[DFT-r2SCAN] Pb2SnSTe2 (P3m1), Bi substituting for Pb (next to 6 Te), 1 in 8: cell length a = 4.468 Å, c-axis length = 10.82 Å, average distance from the impurity site to the 6 nearest atoms = 3.200 Å, atomic volume change ΔΩ/Ω0 = 0.189 %
[SevenNet-0 (machine-learned potential)] Co2HfSi2 (I4/mmm), Au substituting for Si, 1 in 10: energy of substitution = 2.2 eV
[r²SCAN-L] D03 Fe3Ga: DOS spin polarization near EF = -50.09 %, largest on-site spin moment = 2.473 μB [observed: ordered moment = 2.5 μB (for Fe)]
[DFT-HSE06] AsGa3InP3(11-20) (No. 160), t_film = 5.9 Å: calculated direct gap Eg,dir = 1.217 eV
[v2-sregTM] AlLiMoOs (No. 216), cadmium dopant on an aluminum site (CdAl), site fraction 1/8: D(E) averaged from about 0.4 eV below to about 0.4 eV above EF = 0.326 states/eV per atom
[r²SCAN+D3(BJ)] Al2BaS2Se2 (No. 66), arsenic dopant on a selenium site (AsSe), with 25% arsenic: M_tot per cell = 1 μB, largest on-site spin moment = 0.418 μB
[DFT-PBEsol] Ca4CuAg3Co2O4S4 (C222) (remark: doubtful): largest on-site spin moment = 1.683 μB
[r²SCAN+rVV10] CoLaPt3Rh (No. 74) (remark: not the ground state): D(E) averaged from about 0.4 eV below to about 0.4 eV above EF = 0.763 states/eV per atom, DOS spin polarization near EF = -19.14 %, largest on-site spin moment = 2.190 μB
[DFT-HSE06] La4MnOSe6 (P63mc), S substituting for Se (5-fold site), 1 in 12 (remark: doubtful: it includes the strain energy of another functional's geometry): energy of substitution = -0.1 eV
[HSEsol] Li2ZrO3 (lithium zirconate) (No. 65), (100) face, t_film = 4.2 Å: calculated direct gap Eg,dir = 5.718 eV [observed: bulk Li2ZrO3 (C2/c): smallest direct gap = 5.5 eV (powder, UV-vis diffuse reflectance)]
[DFT-r2SCAN] monoclinic zinc diphosphide, gallium dopant on a zinc site (GaZn) (site 1 of 2), site fraction 1/8: cell length a = 8.700 Å, lattice parameter b = 7.241 Å, c-axis length = 7.672 Å, average distance from the impurity site to the 4 nearest atoms = 2.373 Å, atomic volume change ΔΩ/Ω0 = 0.067 %
[vdW-DF-C09] CuLaY2 (No. 123): D(E) averaged from about 0.2 eV below to about 0.2 eV above EF = 1.360 states/eV per atom, mean Fermi speed = 2.788 10⁵ m/s
[N12] CaGaGeRh3 (No. 187): D(E) averaged from about 0.4 eV below to about 0.4 eV above EF = 0.507 states/eV per atom
[DFT-HSE06] Cl4F2K2Ru (No. 12) (remark: doubtful): calculated width of the largest electronic gap close to EF = 2.225 eV
[TASK] Au2Cu(001) (No. 139), t_film = 11.4 Å (remark: doubtful): D(E) averaged from about 0.2 eV below to about 0.2 eV above EF = 0.225 states/eV per atom
[DFT-HSE06] YSeO3F (P21/m), (010) surface, 14.0 Å film: calculated band-gap energy = 5.5 eV
[DFT-HSE06] In6Ga2P3As5 (P1), neutral As vacancy (site 2 of 5), 32-atom cell (remark: doubtful): calculated width of the largest electronic gap close to EF = 0.647 eV, M_tot per cell = 0.000 μB, largest on-site spin moment = 0.000 μB
[DFT-PBEsol] Bi2SSe2(010) (No. 62), t_film = 4.1 Å: valence band maximum below the vacuum level = 5.7 eV
[DFT-r2SCAN] Rb2OsO2F4 (C2/m), neutral Os vacancy, 36-atom cell, from the pure elements: defect formation enthalpy ΔHf = 7.9 eV
[SevenNet-l3i5 (machine-learned potential)] Hg3Mg2S4Se (No. 44): formation energy = -0.5 eV/atom
[v2-sregTM] Ca2NSbZn (No. 123), neutral zinc vacancy (VZn), supercell of 30 atoms: D(E) averaged from about 0.4 eV below to about 0.4 eV above EF = 0.246 states/eV per atom
[HSE06+D3(BJ)] GeI2La2 (No. 164), two-dimensional crystal, 1L: calculated direct gap Eg,dir = 0.826 eV, reciprocal of the direction-averaged inverse hole effective mass = 0.599 mₑ
[DFT-HSE06] GaInO2 (No. 166): mean atomic volume = 13 A^3/atom
[DFT-r2SCAN] Ga4Rh5Ti(110) (No. 123), t_film = 8.3 Å: WF = 4.7 eV
[DFT-r2SCAN] Ga2In2Mg (No. 127), thallium dopant on an indium site (TlIn), site fraction 1/12: D(E) averaged from about 0.4 eV below to about 0.4 eV above EF = 0.418 states/eV per atom
[DFT (LDA)] Sn2V (No. 181) (remark: doubtful: it includes the strain energy of another functional's geometry): formation energy = 0.1 eV/atom
[DFT-r2SCAN] CoPtRuV (No. 47): cell length a = 3.612 Å, lattice parameter b = 3.685 Å, c-axis length = 3.859 Å
[HSE06@PBE] Rb2SiF6 (Fm-3m), (110) surface, 5.9 Å film: calculated band-gap energy = 8.6 eV
[HSEsol] BaO5RhSr2(100) (No. 71), t_film = 7.6 Å (remark: doubtful: this k-mesh is coarse for a metal): conduction band minimum below the vacuum level = 2.7 eV
[DFT-r2SCAN] Fe7Ni3, thin film exposing the (100) face, ~13 Å thick ({110} of the parent cubic lattice): D(E) averaged from about 0.2 eV below to about 0.2 eV above EF = 0.777 states/eV per atom, DOS spin polarization near EF = -65.61 %, largest on-site spin moment = 3.259 μB
[DFT-r2SCAN] YPdBC (P4/nmm), (100) surface, 7.4 Å film: calculated band-gap energy = 0.0 eV
[WC] MgYPd5P2 (P4/mmm): calculated band-gap energy = 0.0 eV